In2CaTe4 [I-4, no. 82] by SevenNet-l3i5+D3(BJ) (machine-learned potential) (remark: without LO-TO splitting) -> maximum zone-center phonon frequency (no LO-TO splitting) 174 cm⁻¹
B1 indium nitride by PBE+D3 (remark: doubtful) -> density of states within about 0.2 eV of the Fermi energy 0.010 states/eV per atom
vanadium pentoxide, nanosheet, uniaxial strain of +2.4% parallel to the shortest primitive vector by PBE -> elastic strain energy 3.048 meV atom⁻¹, uniaxial stress (tension positive) 1.462 N/m
MgZnO2 [P-4m2], +1% biaxial strain in the (001) plane by MS2 -> computed minimum vertical band gap 1.946 eV [measured: MgZnO2 (alloy, P63mc): band gap 4.5 eV (film)]
Dy4Rh6CoSi6 [Im-3m] by PBE -> mean atomic volume 17 Å3/atom
Cd3Se2Te [P3m1, no. 156], +1% biaxial strain parallel to (0001) by bond-order (force field) -> mean atomic volume 30 Å3/atom
Ti2PbCaO6 [P4/mmm, no. 123] by PW91 (remark: doubtful: it includes the strain energy of another functional's geometry) -> formation energy -2.7 eV atom⁻¹
WVSe5 [Pmn21, no. 31], at 2.5 GPa by HSE06 -> largest atomic spin magnetic moment 1.384 μB
SnZnTi2 [Pmmm, no. 47], at 6 GPa by PBEsol -> longest Ti bond length in the first coordination shell 2.962 angstrom, (V − V_0)/V_0 -4.497 %
Pb2SSe [P3m1] by MS2 -> electron effective mass 0.32 m_0
ZnPtSr [Ima2, no. 46], +1.6% biaxial strain parallel to (001) by PBE -> unit cell dimension a 4.779 angstrom, unit cell dimension b 8.011 angstrom, lattice parameter c 7.248 angstrom, ρ 8.332 g/cc, mean nearest-neighbor separation 2.777 angstrom, minimum distance from Zn to its nearest neighbors 2.582 angstrom
MoVGeSi3 [Amm2, no. 38] by PBE -> density of states within about 0.2 eV of the Fermi energy 0.370 states/eV per atom
delta-CuTi, uniaxial strain ∥ [100]: +1.2% by PET-OMat-S (machine-learned potential) -> softest optical mode frequency at q = 0 (negative if unstable) 196.9 cm⁻¹
ordered CsPbCl0.5Br2.5 [Fmm2, no. 42] by PBEsol -> electron effective mass 0.22 m_0
AlRuBi2O6 [P4/mmm, no. 123] by vdW-DF-cx -> formation energy -1.7 eV atom⁻¹
VTaO5 [P21/m, no. 11], at 8 GPa by LDA -> computed electronic band gap 1.5 eV